Calculated properties

ordered Si0.5Ge0.5O2 (P-42_1m, #113), superlattice with a 2 + 2 repeat; HSE06@PBE; calculated band gap 4.55 eV
PdRh (Pmmn, #59), superlattice with a 2 + 2 repeat; DFT (LDA); volume 13.7 Å³/atom
InTe, sheet, 2L, parallel, top-layer Te over bottom-layer In; PBE+D3; ionization energy 5.04 eV
Ge2SbBiSe5, sheet, 2L, θ = 180°, Se atop Sb; rev-vdW-DF2 (remark: doubtful); electron affinity 4.92 eV
NbVW2Ge4Si4 (Pmmm), 1 + 1 superlattice; DFT-PBE; density 8.645 g/cm³; mean distance to the nearest neighbour 2.649 Å; lattice constant a 4.641 Å; lattice constant b 4.652 Å; lattice constant c 8.136 Å; mean distance from V to its 10 nearest neighbours 2.666 Å
ordered Hf0.5Ti0.5H2 (P4/mmm, #123), superlattice with a 1 + 1 repeat; DFT-PBEsol; volume 7.7 Å³/atom
AuInSe2, sheet, bilayer, 180° twist, Au on top of Au; PBE+D3(BJ); binding energy of the two layers 0.269 J/m²
PtCoSi2 (Pmc2_1, #26); DFT-PBE; lattice constant a 3.395 Å; lattice constant b 5.960 Å; lattice constant c 5.320 Å; density 9.569 g/cm³; mean distance to the nearest neighbour 2.309 Å; mean distance from Pt to its 10 nearest neighbours 2.645 Å
AgNi2In (P4/mmm); DFT-PBE; formation energy 0.02 eV/atom
PtSSe, sheet; rSCAN (remark: doubtful); ionization energy 6.70 eV
SnSSe, sheet; optB86b-vdW (remark: doubtful); electron affinity 5.24 eV
FeNiB2 (P2_1/m, #11), superlattice with a 2 + 2 repeat; MACE-MPA-0 (machine-learned potential); volume 7.9 Å³/atom
CdHgZn2Se2Te2 (Pmm2, #25), superlattice with a 2 + 2 repeat; DFT-PBEsol; volume 28.0 Å³/atom
Zr2Ta2Si3Ge (Pm); rev-vdW-DF2 (remark: doubtful: it includes the strain energy of another functional's geometry); formation energy -0.37 eV/atom
MnCoAs2P2 (P2), 2 + 2 superlattice; DFT-PBEsol; net magnetic moment 0.13 μB/atom
HfSeS (P3m1, #156), superlattice with a 1 + 1 repeat; PET-OMAD-S+D3(BJ) (machine-learned potential); shear modulus (Hill average) 32.15 GPa; Young's modulus (Hill average) 77.74 GPa; Poisson's ratio (Hill average) 0.209
Cs2CdPbBr3Cl3 (R-3m, #166), superlattice with a 2 + 2 repeat; DFT-PBE (remark: doubtful); mean electron effective mass 0.30 m_e
ZnCdSe2 (P3m1); HSE06@PBE; calculated band gap 1.45 eV; vs measured: ZnCdSe2 (alloy, F-43m): band gap = 2.1 eV (experimental value quoted from Adachi's 2009 compilation)
Cs2SnGeBr6 (P4/mmm, #123), superlattice with a 1 + 1 repeat; DFT-r2SCAN (remark: doubtful: the gap is so narrow that the bands may be inverted); hole mass (harmonic mean over directions) 0.045 m_e
In2Al2PNSb2 (P3m1, #156), superlattice with a 1 + 1 repeat; DFT-PBE; density 4.678 g/cm³; mean distance to the nearest neighbour 2.350 Å; lattice constant a 4.148 Å; lattice constant c 13.63 Å; mean distance from N to its nearest neighbour 1.870 Å; mean distance from P to its nearest neighbour 2.383 Å
Fe2Co3Ni3 (P-4m2, #115); DFT-PBEsol (remark: doubtful: it includes the strain energy of another functional's geometry); formation energy -0.03 eV/atom
CuAl2S4, sheet, 2L, parallel, top-layer S over bottom-layer Cu; PBE+D3; density of states within about 0.2 eV of the Fermi level 0.303 states/eV per atom; binding energy of the two layers 0.769 J/m²
RbLiSe (P4/nmm); DFT-r2SCAN; formation energy -1.40 eV/atom
In2S3, sheet, two layers, turned 180°, S over In; PBE+D3(BJ); electron affinity 5.86 eV
CuAu-ordered InGaP2 (P-4m2); DFT-PBE; volume 23.7 Å³/atom
In2B2N2SbAs (R3m, #160), superlattice with a 1 + 1 repeat; DFT-r2SCAN; volume 16.1 Å³/atom
Ba2ZrPbO6 (P4/mmm, #123), superlattice with a 2 + 2 repeat; DFT-PBE; volume 15.7 Å³/atom
NbCr2RuN2 (P4mm, #99); DFT-PBE; formation energy -0.21 eV/atom
SnO2, sheet, bilayer, 180° twist, O on top of O; SevenNet-l3i5+D3(BJ) (machine-learned potential); binding energy of the two layers 0.146 J/m²
SnZnTe2, sheet; HSEsol; calculated band gap 1.55 eV
Sc4AlGaN6 (P4/mmm), 1 + 1 superlattice; SevenNet-0 (machine-learned potential); volume 10.7 Å³/atom
ordered InSe0.5S0.5, sheet, 2L, θ = 180°, Se atop S; PBE+D3(BJ) (remark: doubtful); ionization energy 6.14 eV